DFT results

| formula | symmetry | system | experimental value | functional | remark | result |
|---|---|---|---|---|---|---|
| CuCdSn2O6 | R3 | - | - | r²SCAN+rVV10 | - | net magnetic moment μ 0.10 μB/atom |
| Mo2Si8TaTi | C222, No. 21 | neutral molybdenum vacancy defect, cell size N_atoms = 24 | - | GGA-PBEsol | - | density of states N(E) averaged over approximately EF ± 0.4 eV 0.334 states/eV per atom |
| F6Na2Th | P-62m, No. 189 | (10-10) slab, 10.4-Å-thick slab | - | GGA-PBEsol | - | IP 7.91 eV |
| C54-titanium disilicide | - | (010) slab, 8.2-Å-thick slab | TiSi2 (Fddd): work function 4 eV | GGA-PBEsol | - | electron work function 4.56 eV |
| Cd2GaP4Ta | Pmm2, No. 25 | substitutional magnesium impurity at the gallium site, 1 of 4 replaced | - | r²SCAN+rVV10 | doubtful: it includes the strain energy of another functional's geometry | ΔE_sub 0.29 eV |
| Cd3ZnSe4 | Cm | (010) surface, 6.3 Å film | - | GGA-PBEsol | - | surface energy 0.32 J/m2 |
| PtSiZr | Pnma, No. 62 | neutral platinum vacancy defect, relative to the pure elements, supercell of 24 atoms | - | GGA-PBE | - | formation enthalpy 3.04 eV |
| Al2As2GaSb | P3m1, No. 156 | - | - | GGA-PBEsol | without LO-TO splitting | ω_max(Γ) 366 cm^-1 |
| Ru2P (diruthenium phosphide) | Fm-3m, No. 225 | substitutional nickel impurity at the ruthenium site, 1 of 16 replaced | - | GGA-PBEsol | - | length of lattice vector a 5.473 angstrom; mean dopant-site bond length (CN = 4) 2.383 angstrom; lattice volume change on a per-atom basis -0.885 % |
| GaMn3 | P63/mmc, No. 194 | (0001) slab, 4.0-Å-thick slab | - | LDA | - | nearest-neighbor distance averaged over all atoms 2.333 angstrom; film thickness t from the outermost nuclear positions 2.536 angstrom; closest atom–atom distance 2.268 angstrom |
| C2SiTi | P3m1, No. 156 | substitutional bismuth impurity at the silicon site (site 4 of 4), 1 of 12 replaced | - | r²SCAN | - | length of lattice vector a 3.217 angstrom; unit-cell parameter c 21.45 angstrom; mean dopant-site bond length (CN = 4) 2.270 angstrom; lattice volume change on a per-atom basis 2.651 % |
| Ge2STe | Cm, No. 8 | (010) slab, 8.1-Å-thick slab | - | HSE06 | - | calculated Eg (direct) 1.621 eV |
| GaIn3O6 | R3, No. 146 | substitutional zirconium impurity at the indium site (site 2 of 3), 1 of 12 replaced | - | r²SCAN | - | ΔE_sub -4.02 eV |
| BiSbTe3 | P2/m | - | BiSbTe3 (alloy, R-3m): highest zone-centre phonon 155.5 cm⁻¹ (Raman) | PET-OMat-S+D3(BJ) (machine-learned potential) | without LO-TO splitting | ω_max(Γ) 153 cm^-1 |
| NbS2 (niobium disulphide) | - | neutral niobium vacancy defect in a sheet, cell size N_atoms = 36 | - | GGA-PBE | - | out-of-plane distance between the outermost atoms 3.325 angstrom; mean outward NN displacement Δr around the defect 0.196 angstrom; largest host-atom relaxation distance 0.198 angstrom |
| GeSiZr2 | P21/m, No. 11 | - | - | PET-OMAD-S (machine-learned potential) | without LO-TO splitting | ω_max(Γ) 383 cm^-1 |